Simulation summary

PBE+D3(BJ) run on BiSbTe2 (P3m1), -1.2% biaxial strain in the (0001) plane finished: total energy per atom referenced to zero strain = 2.053 meV per atom, average of the two in-plane principal stresses (tension taken as positive) = -0.852 GPa
SevenNet-0 (machine-learned potential) run on Ba4TlCdSn2 (R-3m), lattice fixed to that of Ba4HgCdSn2 (remark: without LO-TO splitting) finished: highest Γ-point phonon frequency = 60 cm-1
SCAN run on SnSi6C7 (R3m), +2.4% uniaxial deformation along [0001] finished: computed E_g = 0.70 eV
GGA-PBEsol run on BaSi (Cmcm), -1.5% biaxial strain in the (001) plane (remark: doubtful) finished: near-Fermi-level density of states (DOS, window half-width ≈ 0.2 eV) = 0.303 states/eV per atom, average electron speed at the Fermi level = 2.804 10⁵ m/s
GGA-PBEsol run on Co3Ag (Pmmm) finished: ρ_calc = 9.790 g/cm3, ⟨d_NN⟩ = 2.401 angstrom, a = 2.598 angstrom, cell length b = 3.462 angstrom, c = 5.367 angstrom, average nearest-neighbor distance at the 12-coordinate Ag site = 2.653 angstrom
GGA-PBEsol run on wurtzite InP (P6_3mc), (0001)-plane biaxial strain: -1% finished: lowest zone-center optical phonon frequency (negative if imaginary) = 49.39 cm-1
PBE+D3(BJ) run on NaCl-type NaI (remark: doubtful; without LO-TO splitting) finished: highest Γ-point phonon frequency = 141 cm-1; vs expt.: NaI (Fm-3m): highest zone-centre phonon 115 cm⁻¹ (film, far-infrared transmission)
PBE0@PBE run on HfSn3Se6S2, 2D sheet finished: computed E_g = 1.63 eV
GGA-PBEsol run on Cu5AuSn2 (Amm2), (010)-plane biaxial strain: -0.5% finished: a = 4.260 angstrom, cell length b = 5.729 angstrom, c = 9.637 angstrom, ρ_calc = 10.62 g/cm3, ⟨d_NN⟩ = 2.626 angstrom, distance from copper to the closest atom in its first coordination shell = 2.570 angstrom
PET-OMat-S (machine-learned potential) run on MoTa2VO8 (Cm), (001)-plane biaxial strain: -0.5% finished: V/N = 13.8 Å^3/atom
LDA run on CsBiSeTe (Pmm2) (remark: doubtful: it includes the strain energy of another functional's geometry) finished: ΔH_f = -0.38 eV atom⁻¹
LDA run on Pb2TiHfO6 (Pmm2), -3% biaxial (001) strain at constant perpendicular cell length finished: total energy per atom referenced to zero strain = 30.98 meV per atom, average of the two in-plane principal stresses (tension taken as positive) = -13.13 GPa
HSE06@PBE run on CsRbCa2Cl6 (P4/mmm), on the lattice of CsRbPb2Cl6 finished: computed direct gap E_g,dir = 6.380 eV
GGA-PBE run on LiCu3Sn2 (P-3m1) finished: ΔH_f = 0.02 eV atom⁻¹
GGA-PBE run on In2AlP3 (P-3m1) finished: ΔH_f = -0.09 eV atom⁻¹
r²SCAN run on HfZrSe4 (P21/m), -3% uniaxial strain along [100] finished: CBM effective mass = 0.42 m₀
PBE+D3(BJ) run on AlVAs2I2 (Cm), uniaxial [010] strain of -4.5%, laterally clamped finished: computed E_g = 0.00 eV
PBE+U run on K2LiMn3F12 (C2/m) finished: net spin moment = 0.22 μ_B/atom
GGA-PBEsol run on VNbO4 (Cmmm), (010)-plane biaxial strain: -1% finished: net spin moment = 0.30 μ_B/atom
PET-OMAD-S (machine-learned potential) run on B3 AlP, [110], [001] shear strain component = +1.12% finished: total energy per atom referenced to zero strain = 0.478 meV per atom, shearing stress (τ) = 0.646 GPa
GGA-PBE run on Hf4SnGeSi2O16 (P-4m2), (001)-plane biaxial strain: +0.75% finished: a = 6.757 angstrom, c = 6.267 angstrom, ρ_calc = 7.066 g/cm3, ⟨d_NN⟩ = 1.813 angstrom, distance from silicon to the closest atom in its first coordination shell = 1.651 angstrom, maximum first-shell bond length around silicon = 1.659 angstrom
PBE0@PBE run on WMoS2Se2 (Cm), +0.5% biaxial strain in the (100) plane finished: computed direct gap E_g,dir = 2.285 eV; vs expt.: WMoS2Se2 (alloy, P63/mmc): optical gap 1.74 eV (nanostructure, UV-Vis absorbance)
GGA-PBE run on GaIn3O6 (R-3) finished: single-crystal elastic constant C33 = 159.1 GPa, single-crystal elastic constant C44 = 48.00 GPa, Hill-averaged Poisson ratio = 0.290, longitudinal acoustic velocity (polycrystalline average) = 5.563 km/s, speed of sound (shear waves, polycrystal) = 3.025 km/s, Θ_D (elastic) = 428.1 K
GGA-PBEsol run on wurtzite AlN (P6_3mc), (0001)-plane biaxial strain: +1.5% finished: static k value = 9.0; vs expt.: unstrained AlN (2H, P63mc): static permittivity 8.5